r2SCAN meta-GGA gives ZnC4O4 (C2/m) a formation energy of -0.7 eV/atom. HSE06 hybrid DFT predicts that HgO₄W (I4₁/amd) has a calculated lowest direct bandgap of 4.32 eV, a volumetric mass density of 8.14 g/cm³ and a decomposition energy (negative if stable) of 115 meV atom⁻¹. Experiment gives HgO4W (monoclinic, C2/c) a density of 9.212 g/cm³. r²SCAN+rVV10 gives I₂O₆Sr (Fdd2) a volumetric mass density of 4.83 g/cm³, a decomposition energy (negative if stable) of 32 meV atom⁻¹ and an atomization energy per atom of 3.61 eV/atom. Experiment gives I2O6Sr (P-1) a density of 5.045 g/cm³ (288 K). r2SCAN meta-GGA predicts that K2NaAlF6 (Fm-3m) has a volume of 13 A^3/atom. Measurements on K2NaAlF6 (Fm-3m) find a volume of 13.36 Å³/atom (diffraction). r²SCAN+rVV10 gives the H interstitial in Ba₂Sb (I4/mmm) a binding energy of an extra hydrogen atom to the host lattice of 1.18 eV, a relaxation volume of one H interstitial of -0.3 Å^3 and a Δμ_tot of the cell upon incorporation of a single H atom of 0.90 μ_B. HSE06 hybrid DFT predicts that LiSr2NCl2 (P-3m1) has a calculated energy gap of 3.2 eV. GGA-PBEsol gives NbPb₄Se₂ (P3m1) a magnetic moment of 0.0 μB/atom. an independent-particle absorption spectrum with spin-orbit coupling (PBE, with HSE06's shift) predicts that MgNb₂O₉Pb₃ (P3̄m1) (gap: HSE06, wavelength: 589, thickness: 500) has a V_d (with SOC) of 14.7. r²SCAN+rVV10 predicts that Cl₂I₃Sc (C2/m) has a lowest optic-mode frequency ω_opt,min of 40 1/cm and a highest Γ-point phonon frequency including LO–TO splitting of 309 1/cm. r²SCAN, averaged at 300 K predicts that AcBiOS2 (C2/m) has an average hole effective mass of 2.49 mₑ. r2SCAN meta-GGA predicts that LaLiO₇Ta₂ (I4̄m2) has a volumetric mass density of 6.93 g/cm³, a decomposition energy (negative if stable) of 75 meV atom⁻¹ and an atomization energy per atom of 6.94 eV/atom. r2SCAN meta-GGA predicts that LiPt₂Zr (P6₃/mmc) (element: Zr) has an average screening contribution to the Zr 3d5/2 shift of 0.19 eV. r2SCAN meta-GGA gives CaCs₂O₄Sn (I4̄) a calculated lowest direct bandgap of 3.45 eV. r²SCAN+rVV10 predicts that BrCY (C2/m) has a volumetric mass density of 4.67 g/cm³, a decomposition energy (negative if stable) of -9 meV atom⁻¹, an atomization energy per atom of 5.82 eV/atom and an electronic density of states at the Fermi level N(E_F) of 0.24 per eV per atom. r2SCAN meta-GGA gives As₂Cu₃Na₃ (R3̄m) a calculated Kane energy at the minimum direct band gap of 3.69 eV. r²SCAN+rVV10 predicts that Nb₂O₈ZnZr (P2) has a volume of 12 A^3/atom.